{"compound": "tetragonal thallium zirconium oxide (Tl₄ZrO₄)", "space_group": "P4₂/m, No. 84", "method": "hybrid DFT (HSE06)", "computed band gap Eg [eV]": 2.11}
{"compound": "rhombohedral intermetallic NbW₈Cr", "space_group": "R3m, No. 160", "method": "DFT (r2SCAN)", "shear modulus [GPa]": 141, "Young's modulus E [GPa]": 365}
{"compound": "delafossite silver nickelate", "space_group": "R3̄m, No. 166", "system": "double counting: fixed, kelvin: 600", "method": "PBEsol+DMFT at 600 K with a fixed double counting, paramagnetic", "DMFT spectral gap in the paramagnetic state [eV]": 0.0, "DMFT mass enhancement 1/Z": 3.3, "γ_DMFT per f.u. [mJ/(mol K²)]": 32.2, "largest long-lived local moment along one axis in paramagnetic DMFT [μB]": 1.1, "largest DMFT instantaneous local moment m_inst along the spin quantisation axis [μB]": 1.54}
{"compound": "orthorhombic sodium ferrite", "space_group": "Pna2₁, No. 33", "method": "r²SCAN+rVV10", "max. AM spin splitting [eV]": 0.16, "avg. altermagnetic splitting ΔE_avg [eV]": 0.020, "energy of the lowest non-altermagnetic order relative to the lowest altermagnetic order [meV per magnetic atom]": 89.4}
{"compound": "tetragonal Co₂(AsO₄)F", "space_group": "I4₁/amd, No. 141", "method": "r²SCAN+U+rVV10", "computed direct band gap [eV]": 3.13}
{"compound": "Mg6Ni7Al16", "space_group": "Fm-3m", "method": "DFT (r2SCAN)", "net magnetization [μ_B/atom]": 0.00}
{"compound": "orthorhombic intermetallic LuAu", "space_group": "Cmcm, No. 63", "method": "DFT (r2SCAN)", "shear modulus [GPa]": 20, "Young's modulus E [GPa]": 57}
{"compound": "Ni2TiTcO6", "space_group": "R-3", "system": "transition: Néel", "method": "PBE linear response, mean field", "linear-response MFA antiferromagnetic transition temperature T_N [K]": 825}
{"compound": "orthorhombic potassium copper oxide (KCu₂O₂)", "space_group": "Cmcm, No. 63", "method": "hybrid DFT (HSE06)", "atomic volume [Å³ per atom]": 14.5}
{"compound": "Hf3Pb2C2", "space_group": "R-3m", "system": "no spin", "method": "DFT (r2SCAN)", "calculated density [g cm⁻³]": 12.38, "energy of cohesion [eV per atom]": 6.37, "electronic DOS g(EF) [per eV per atom]": 0.449}
{"compound": "CsMnCl3", "space_group": "Pm-3m", "method": "r²SCAN+U+rVV10 fit to orders, Monte Carlo", "Néel point from a spin-model fit to magnetic orders [K]": 84, "experiment": "CsMnCl3 (R-3m): Néel temperature 67 K"}
{"compound": "cubic lithium manganese nitride (LiMn₃N)", "space_group": "Pm3̄m, No. 221", "method": "DFT (r2SCAN)", "atomic volume [Å³ per atom]": 12.5}
{"compound": "tetragonal hafnia", "space_group": "P4₂/nmc, No. 137", "system": "gap: HSE06, wavelength: 589, thickness: 500", "method": "an independent-particle absorption spectrum (r²SCAN, shifted to HSE06's gap)", "Abbe number": 50.1}
{"compound": "orthorhombic calcium palladium copper arsenide (CaPd₃Cu₂As₃)", "space_group": "Cmcm, No. 63", "system": "no spin", "method": "r²SCAN+rVV10", "calculated density [g cm⁻³]": 7.70, "energy of cohesion [eV per atom]": 4.12, "electronic DOS g(EF) [per eV per atom]": 0.351}
{"compound": "Ti2MnRh5B2", "space_group": "P4/mbm", "method": "DFT (r2SCAN)", "atomic volume [Å³ per atom]": 12.7}
{"compound": "tetragonal LuY₂O₃Cl₃", "space_group": "P4/nmm, No. 129", "method": "r²SCAN+D4", "heat of formation [eV per atom]": -3.45}
{"compound": "LiMn2NS", "space_group": "P4/mmm", "method": "DFT (r2SCAN)", "atomic volume [Å³ per atom]": 13.2}
{"compound": "hexagonal potassium mercury arsenide (KHgAs)", "space_group": "P6₃/mmc, No. 194", "method": "r²SCAN+rVV10", "calculated density [g cm⁻³]": 6.01, "energy of cohesion [eV per atom]": 2.02, "electronic DOS g(EF) [per eV per atom]": 0.032}
{"compound": "cubic rubidium lithium aluminum fluoride (Rb₂LiAlF₆)", "space_group": "Fm3̄m, No. 225", "method": "DFT (PBE)", "computed direct band gap [eV]": 7.25}
{"compound": "hexagonal titanium palladium antimonide (Ti₆PdSb₂)", "space_group": "P6̄2m, No. 189", "method": "DFT (r2SCAN)", "shear modulus [GPa]": 64, "Young's modulus E [GPa]": 164}
{"compound": "Li2PO2N", "space_group": "Cmc21", "method": "DFT (r2SCAN)", "calculated density [g cm⁻³]": 2.64, "energy relative to the most stable decomposition products [meV atom⁻¹]": -7, "energy of cohesion [eV per atom]": 4.89}
{"compound": "monoclinic manganese chromium sulfide (MnCrS₂)", "space_group": "C2/m, No. 12", "method": "DFT (r2SCAN)", "net magnetization [μ_B/atom]": 0.25}
{"compound": "CrZrF6", "space_group": "I4/mmm", "method": "hybrid DFT (HSE06)", "computed band gap Eg [eV]": 3.68}
{"compound": "half-Heusler TiNiPb", "method": "DFT (r2SCAN)", "bulk modulus B0 [GPa]": 125}
{"compound": "tetragonal zirconium dihydride", "method": "DFT (PBE)", "atomic volume [Å³ per atom]": 9.2, "experiment": "volume 9.25 Å³/atom (diffraction)"}
{"compound": "cubic intermetallic Rh₄CuGa₃", "space_group": "Im3̄m, No. 229", "method": "DFT (r2SCAN)", "atomic volume [Å³ per atom]": 13.3}
{"compound": "beta-Mn2V2O7", "space_group": "C2/m", "method": "PBE+U", "atomic volume [Å³ per atom]": 13.4, "experiment": "volume 12.85 Å³/atom (diffraction)"}
{"compound": "monoclinic Ir₃TeBr₇", "space_group": "Cm, No. 8", "method": "r²SCAN+rVV10", "net magnetization [μ_B/atom]": 0.00}
{"compound": "orthorhombic MgF₂·5H₂O", "space_group": "Pbcn, No. 60", "method": "r²SCAN+D3", "atomic volume [Å³ per atom]": 8.2}
{"compound": "tetragonal scandium iron iridium boride (Sc₂FeIr₅B₂)", "space_group": "P4/mbm, No. 127", "method": "DFT (PBE)", "maximum atomic magnetic moment μ_max [μB]": 3.12, "spontaneous magnetization [T]": 0.37, "modulus of the electron spin polarization P(EF) [%]": 19, "magnetic energy difference ΔE = E_other − EFM (lowest-energy other order) [meV per magnetic atom]": 4}
{"compound": "hexagonal intermetallic ReCoNi₄", "space_group": "P6̄, No. 174", "method": "DFT (r2SCAN)", "calculated density [g cm⁻³]": 11.92, "energy of cohesion [eV per atom]": 5.08, "electronic DOS g(EF) [per eV per atom]": 0.89}
{"compound": "MgFeOF3", "space_group": "Cc", "method": "r²SCAN+U", "maximum atomic magnetic moment μ_max [μB]": 3.83, "spontaneous magnetization [T]": 0.00, "magnetic energy difference ΔE = E_other − EFM (lowest-energy other order) [meV per magnetic atom]": -190}